DFT results

With AM05, we obtain for TiNiPt5 (P4/mmm) a mean density of states in a window of roughly ±0.2 eV centred on EF of 1.498 states/eV per atom, a spin polarisation near the Fermi level of -17.85 % and a largest local magnetic moment (spin contribution) of 0.557 Bohr magnetons.

With GGA-PBEsol, we obtain for Bi2ScAlO6 (R-3) a static dielectric constant of 64.9.

With PET-MAD-S 1.6+D3(BJ) (machine-learned potential), we obtain for Sn3SeS5 (P3m1) (remark: without LO-TO splitting) a maximum zone-center phonon frequency (no LO-TO splitting) of 366 1/cm.

With PET-OMAD-S+D3(BJ) (machine-learned potential), we obtain for beta-arsenic tritelluride (remark: without LO-TO splitting) a maximum zone-center phonon frequency (no LO-TO splitting) of 195 1/cm. Measurements on As2Te3 (R-3m) find a highest zone-centre phonon of 198.3 cm⁻¹ (powder, 295 K, Raman scattering).

With PET-OMAD-S (machine-learned potential), we obtain for CaPbScIn (F-43m) a lowest zone-center optical phonon frequency (negative if imaginary) of 95.46 1/cm.

Calculations on Hf3ZrGeSi (C2) with PET-MAD-S 1.6 (machine-learned potential) yield a bulk modulus K of 121 GPa.

With GGA-PBEsol, we obtain for RbLi2Sb (Amm2) an electron band mass of 0.20 m0.

With LDA, we obtain for MgTaPt2 (P4/mmm) a mean atomic volume of 15.4 Å^3/atom.

With r²SCAN, we obtain for Nb2WMo (P4/mmm) a mean atomic volume of 16.7 Å^3/atom.

With r²SCAN+rVV10, we obtain for Sn2CSi (R3m) an E_form of 0.57 eV atom⁻¹.

With r²SCAN+D3(BJ), we obtain for Ba2Ga2TaNbO10 (P-1) (remark: doubtful: it includes the strain energy of another functional's geometry) a mixing energy relative to BaGaTaO5 and BaGaNbO5 in the C2/c structure of -2.060 meV/atom.

With HSE, we obtain for TlRbSe (F-43m) (using the CsRbSe cell parameters) a computed minimum direct band gap of 2.348 eV.

Calculations on AuCoSe2 (P6_3/mmc) with PET-MAD-S 1.6 (machine-learned potential) yield a bulk modulus K of 91 GPa.

With r²SCAN, we obtain for CdGa2Se2Te2 (C2) a static dielectric constant of 10.8.

With HSE, we obtain for Ti2S (P63/mmc) (on the lattice of Hf2S) (remark: without LO-TO splitting) a maximum zone-center phonon frequency (no LO-TO splitting) of 223 1/cm.

With GGA-PBEsol, we obtain for Ag2GaInO4 (P-3m1) a lowest zone-center optical phonon frequency (negative if imaginary) of 28.29 1/cm, a mean κ_lat (T = 300 K) of 12.95 W m-1 K-1, a lattice thermal conductivity perpendicular to the c axis at room temperature of 11.10 W m-1 K-1, a κL along the c axis at room temperature of 16.65 W m-1 K-1 and an orientation-averaged phonon thermal conductivity at room temperature for isotopically pure material of 13.03 W m-1 K-1.

Calculations on wurtzite cadmium sulphide (P6_3mc) (biaxial ε∥ = +4.5%, (0001) plane) with PET-MAD-S 1.6+D3(BJ) (machine-learned potential) yield an elastic strain energy of 26.72 meV/atom and a mean biaxial stress (tension positive) of 3.707 GPa.

With GGA-PBEsol, we obtain for ScCuS2 (P3m1) (remark: without LO-TO splitting) a maximum zone-center phonon frequency (no LO-TO splitting) of 372 1/cm.

Calculations on Zr4CdGa (I422) (+2% strain along the [110] axis, no transverse cell relaxation) with r²SCAN yield a computed E_gap of 0.00 eV.

With HSE, we obtain for Zr3NbZn2 (P4/mmm) (remark: without LO-TO splitting) a maximum zone-center phonon frequency (no LO-TO splitting) of 213 1/cm.

With PET-OMat-S (machine-learned potential), we obtain for ScPd2Cu (P4/mmm) a polycrystalline shear modulus in the Voigt-Reuss-Hill approximation of 55.97 GPa, a Young's modulus (Voigt–Reuss–Hill average) of 147.7 GPa, a second-order elastic constant C11 of 184.4 GPa, a second-order elastic constant C12 of 111.6 GPa, a second-order elastic constant C13 of 108.5 GPa and a second-order elastic constant C33 of 204.5 GPa.

With MACE-MPA-0 (machine-learned potential), we obtain for YZrNi4Ga2 (P-6m2) a second-order elastic constant C44 of 52.93 GPa, a Hill-averaged Poisson ratio of 0.294, a speed of sound (longitudinal, polycrystalline) of 5.081 km/s, an isotropic aggregate VS of 2.743 km/s and a Debye temperature derived from elastic moduli of 364.8 K.

With HSE, we obtain for TiCoAl5 (P4/mmm) (remark: without LO-TO splitting) a maximum zone-center phonon frequency (no LO-TO splitting) of 385 1/cm.

With HSE, we obtain for L11 PtCu (R-3m) (biaxial ε∥ = +1.5%, (11-20) plane) a mean density of states in a window of roughly ±0.2 eV centred on EF of 0.306 states/eV per atom, an avg. Fermi velocity vF of 10.55 10⁵ m/s, an elastic strain energy of 7.131 meV/atom and a mean biaxial stress (tension positive) of 5.448 GPa.